Simulation summary

Task: estimate the r2SCAN meta-GGA result for δ-TiH2 (space group Fm-3m).
Answer: lattice constant a 4.405 Å, density 3.877 g/cm³, mean distance to the nearest neighbour 1.907 Å and shortest distance from Ti to another atom 1.907 Å
As measured, it has a = 4.44 Å (fcc) and a density of 3.752 g/cm³ (fcc).

Task: estimate the DFT (PBEsol) result for tetragonal LiBO2 (space group I-42d) (+1.5% biaxial strain in the (001) plane).
Answer: lattice constant a 4.250 Å, lattice constant c 6.428 Å, density 2.845 g/cm³, mean distance to the nearest neighbour 1.611 Å, shortest distance from O to its first shell of neighbours 1.489 Å and longest distance from O to its first shell of neighbours 1.489 Å
Measurements on unstrained LiBO2 (I-42d) find a = 4.196, c = 6.511 Å (X-ray diffraction). Measurements on unstrained LiBO2 (P21/c) find a density of 2.18 g/cm³.

Task: estimate the DFT (PBEsol) result for Ge (at 1 GPa).
Answer: lattice constant a 5.644 Å, density 5.366 g/cm³, mean distance to the nearest neighbour 2.444 Å, shortest distance from Ge to its first shell of neighbours 2.444 Å, longest distance from Ge to its first shell of neighbours 2.444 Å and change in volume -1.432 %
When Ge (Fd-3m) at ambient pressure is measured, a = 5.66 Å (298 K). When Ge (α, Fd-3m) at ambient pressure is measured, the density is 5.32 g/cm³.

Q: What does DFT (PBEsol) give for trigonal TiAl (space group P-3m1)?
A: The lattice constant a is 2.924 Å, the lattice constant c is 8.877 Å, the density is 3.781 g/cm³ and the mean distance to the nearest neighbour is 2.773 Å.
In experiments on TiAl (P4/mmm), the density is 3.91 g/cm³.

Q: What does DFT (PBEsol) give for tetragonal Zn2SSe (space group P-4m2) (+1.5% biaxial strain in the (001) plane)?
A: The lattice constant a is 3.941 Å, the lattice constant c is 5.389 Å, the density is 4.796 g/cm³, the mean distance to the nearest neighbour is 2.367 Å, the shortest distance from Zn to its first shell of neighbours is 2.346 Å and the longest distance from Zn to its first shell of neighbours is 2.429 Å.

Task: estimate the DFT (PBEsol) result for cuprostibite (Cu2Sb).
Answer: lattice constant a 3.959 Å, lattice constant c 6.049 Å, density 8.718 g/cm³ and mean distance to the nearest neighbour 2.569 Å
Experimentally, it has a = 3.99, c = 6.09 Å (Cu2Sb type) and a density of 8.42 g/cm³ (cuprostibite, calculated from cell, natural mineral, X-ray).

Task: estimate the r2SCAN meta-GGA result for trigonal SrGaSnH (space group P3m1) (+3% uniaxial strain along [0001]).
Answer: lattice constant a 4.433 Å, lattice constant c 5.319 Å, density 5.082 g/cm³, mean distance to the nearest neighbour 2.181 Å, shortest distance from Sr to its first shell of neighbours 2.590 Å and longest distance from Sr to its first shell of neighbours 2.590 Å
When unstrained SrGaSnH (P3m1) is measured, a = 4.483, c = 5.191 Å (diffraction).

Q: What does r2SCAN meta-GGA give for LiZnP (space group F-43m)?
A: The lattice constant a is 5.703 Å, the density is 3.700 g/cm³ and the mean distance to the nearest neighbour is 2.469 Å.
In experiments on LiZnP (F-43m), a = 5.78 Å (antifluorite type).

Task: estimate the DFT (PBEsol) result for tetragonal TaNbC2 (space group P4/mmm).
Answer: lattice constant a 3.145 Å, lattice constant c 4.441 Å, density 11.26 g/cm³ and mean distance to the nearest neighbour 2.221 Å

Q: What does DFT (PBEsol) give for beta-LiAl (space group Fd-3m) (+1.5% uniaxial strain along [111])?
A: The lattice constant a is 6.344 Å, the density is 1.765 g/cm³, the mean distance to the nearest neighbour is 2.736 Å, the shortest distance from Li to its first shell of neighbours is 2.734 Å, the longest distance from Li to its first shell of neighbours is 2.785 Å and the mean transverse strain is -0.173 %.
Measurements on unstrained LiAl (δ, cubic, Fd-3m) find a density of 1.725 g/cm³. Measurements on unstrained LiAl (NaTl type, Fd-3m) find a = 6.33 Å (measured at 300 K, corrected to 10 K for thermal expansion).

Q: What does DFT (PBEsol) give for rock salt ZrN (space group Fm-3m)?
A: The lattice constant a is 4.552 Å, the density is 7.410 g/cm³, the mean distance to the nearest neighbour is 2.276 Å and the mean distance from Zr to its 6 nearest neighbours is 2.276 Å.
Experiment gives it a = 4.575 Å and a density of 7.349 g/cm³ (NaCl type, X-ray density).

Task: estimate the DFT (PBEsol) result for trigonal HfSiC2 (space group P3m1) (at 6 GPa).
Answer: lattice constant a 3.323 Å, lattice constant c 5.245 Å, density 7.633 g/cm³, mean distance to the nearest neighbour 1.925 Å, shortest distance from C to its first shell of neighbours 1.836 Å and longest distance from C to its first shell of neighbours 2.201 Å

Task: estimate the r2SCAN meta-GGA result for trigonal AuAg2In (space group P3m1).
Answer: lattice constant a 3.064 Å, lattice constant c 9.258 Å, density 11.64 g/cm³ and mean distance to the nearest neighbour 2.886 Å

Q: What does DFT (PBEsol) give for C54 TiSi2 (space group Fddd) (at 4 GPa)?
A: The lattice constant a is 4.717 Å, the lattice constant b is 8.097 Å, the lattice constant c is 8.450 Å, the density is 4.282 g/cm³, the mean distance to the nearest neighbour is 2.505 Å and the shortest distance from Ti to its first shell of neighbours is 2.518 Å.
In experiments on TiSi2 (Fddd), a = 4.8, b = 8.27, c = 8.55 Å (quoted from Rosenkranz and Frommeyer, on the paper's own axes). In experiments on TiSi2 (Fddd) at ambient pressure, the density is 4 g/cm³ (300 K).

Task: estimate the DFT (PBEsol) result for layered hexagonal MgMoN2 (-2% biaxial strain in the (0001) plane).
Answer: lattice constant a 2.841 Å, lattice constant c 10.58 Å, density 6.657 g/cm³, mean distance to the nearest neighbour 2.098 Å, shortest distance from Mo to its first shell of neighbours 2.089 Å and longest distance from Mo to its first shell of neighbours 2.089 Å
Experiment gives unstrained MgMoN2 (P63/mmc) a = 2.924 Å (powder XRD).

Q: What does DFT (PBEsol) give for rhombohedral AlBN2 (space group R3m)?
A: The lattice constant a is 2.847 Å, the lattice constant c is 14.02 Å, the density is 3.330 g/cm³, the mean distance to the nearest neighbour is 1.642 Å, the shortest distance from Al to its first shell of neighbours is 1.806 Å and the longest distance from Al to its first shell of neighbours is 1.882 Å.

Task: estimate the DFT (PBEsol) result for tetragonal CaNi2Si2 (space group I4/mmm).
Answer: lattice constant a 3.949 Å, lattice constant c 9.572 Å, density 4.752 g/cm³ and mean distance to the nearest neighbour 2.438 Å
Experiment gives CaNi2Si2 (I4/mmm) a = 3.987, c = 9.672 Å (diffraction).

Task: estimate the DFT (PBEsol) result for tetragonal TiCoCuAl (space group P4mm).
Answer: lattice constant a 2.803 Å, lattice constant c 6.441 Å, density 6.477 g/cm³ and mean distance to the nearest neighbour 2.494 Å

Q: What does r2SCAN meta-GGA give for tetragonal Ge3Si (space group P-4m2)?
A: The lattice constant a is 3.966 Å, the lattice constant c is 5.604 Å, the density is 4.635 g/cm³, the mean distance to the nearest neighbour is 2.418 Å, the shortest distance from Ge to its first shell of neighbours is 2.409 Å and the longest distance from Ge to its first shell of neighbours is 2.447 Å.

Q: What does DFT (PBEsol) give for diamond cubic Si (space group Fd-3m)?
A: The lattice constant a is 5.435 Å, the density is 2.324 g/cm³, the mean distance to the nearest neighbour is 2.354 Å, the shortest distance from Si to its first shell of neighbours is 2.354 Å and the longest distance from Si to its first shell of neighbours is 2.354 Å.
Experiment gives Si (Fd-3m) a = 5.43 Å (diamond, 300 K) and a density of 2.33 g/cm³ (diamond type).

Task: estimate the DFT (PBEsol) result for trigonal GaAlP2 (space group P3m1) (+1% biaxial strain in the (0001) plane).
Answer: lattice constant a 3.885 Å, lattice constant c 6.305 Å, density 3.196 g/cm³, mean distance to the nearest neighbour 2.372 Å, shortest distance from Al to its first shell of neighbours 2.373 Å and longest distance from Al to its first shell of neighbours 2.378 Å

Task: estimate the DFT (PBEsol) result for rhombohedral GaBAs2 (space group R3m).
Answer: lattice constant a 3.681 Å, lattice constant c 18.40 Å, density 5.316 g/cm³ and mean distance to the nearest neighbour 2.174 Å

Q: What does r2SCAN meta-GGA give for Na3As-type Na3Sb (+1% biaxial strain in the (0001) plane)?
A: The lattice constant a is 5.373 Å, the lattice constant c is 9.463 Å, the density is 2.678 g/cm³, the mean distance to the nearest neighbour is 3.125 Å, the shortest distance from Sb to its first shell of neighbours is 3.102 Å and the longest distance from Sb to its first shell of neighbours is 3.482 Å.
In the lab, unstrained Na3Sb (hexagonal, P63/mmc) shows a = 5.366, c = 9.515 Å and a density of 2.67 g/cm³ (calculated from crystal structure).

Q: What does DFT (PBEsol) give for LaB6 (space group Pm-3m)?
A: The lattice constant a is 4.130 Å, the density is 4.803 g/cm³, the mean distance to the nearest neighbour is 1.847 Å, the shortest distance from La to its first shell of neighbours is 3.034 Å and the longest distance from La to its first shell of neighbours is 3.034 Å.
In experiments on it, a = 4.155 Å and the density is 4.76 g/cm³.

Q: What does DFT (PBEsol) give for trigonal Ta2NbCN2 (space group P3m1)?
A: The lattice constant a is 2.959 Å, the lattice constant c is 8.570 Å, the density is 12.64 g/cm³ and the mean distance to the nearest neighbour is 2.210 Å.

Task: estimate the DFT (PBEsol) result for B2 PdCu (space group Pm-3m).
Answer: lattice constant a 2.962 Å, density 10.86 g/cm³ and mean distance to the nearest neighbour 2.565 Å
In experiments on PdCu (Pm-3m), a = 2.995 Å (CsCl type (B2)).

Task: estimate the DFT (PBEsol) result for AlBAs2 (space group R3m) (-1.5% biaxial strain in the (0001) plane).
Answer: lattice constant a 3.623 Å, lattice constant c 18.72 Å, density 4.393 g/cm³, mean distance to the nearest neighbour 2.169 Å, shortest distance from B to its first shell of neighbours 2.072 Å and longest distance from B to its first shell of neighbours 2.191 Å

Q: What does DFT (PBEsol) give for AlB2-type TiB2 (space group P6/mmm) (at 3 GPa)?
A: The lattice constant a is 3.008 Å, the lattice constant c is 3.170 Å, the density is 4.646 g/cm³, the mean distance to the nearest neighbour is 1.941 Å, the shortest distance from Ti to its first shell of neighbours is 2.351 Å and the longest distance from Ti to its first shell of neighbours is 2.351 Å.
In the lab, TiB2 (AlB2 type (C32), P6/mmm) at ambient pressure shows a = 3.026, c = 3.213 Å (X-ray diffraction). In the lab, TiB2 (hexagonal, P6/mmm) at ambient pressure shows a density of 4.52 g/cm³ (theoretical density).

Q: What does DFT (PBEsol) give for zinc-blende GaSb (space group F-43m)?
A: The lattice constant a is 6.115 Å, the density is 5.563 g/cm³ and the mean distance to the nearest neighbour is 2.648 Å.
Experimentally, it has a = 6.096 Å (cubic, 300 K) and a density of 5.6 g/cm³ (solid at its melting point).

Q: What does DFT (PBEsol) give for hcp Hf (space group P6_3/mmc) (-1% biaxial strain in the (0001) plane)?
A: The lattice constant a is 3.128 Å, the lattice constant c is 5.032 Å, the density is 13.90 g/cm³, the mean distance to the nearest neighbour is 3.097 Å, the shortest distance from Hf to its first shell of neighbours is 3.097 Å and the longest distance from Hf to its first shell of neighbours is 3.128 Å.
As measured, unstrained Hf (hcp, P63/mmc) has a = 3.2, c = 5.06 Å (293 K) and a density of 13.31 g/cm³.

Q: What does DFT (PBEsol) give for cubic ZrP (space group Fm-3m)?
A: The lattice constant a is 5.236 Å, the density is 5.655 g/cm³ and the mean distance to the nearest neighbour is 2.618 Å.
Experimentally, it has a = 5.27 Å (NaCl type) and a density of 5.43 g/cm³ (α, X-ray).

Q: What does DFT (PBEsol) give for tetragonal Al2BP3 (space group I-4m2)?
A: The lattice constant a is 3.593 Å, the lattice constant c is 16.02 Å, the density is 2.533 g/cm³ and the mean distance to the nearest neighbour is 2.200 Å.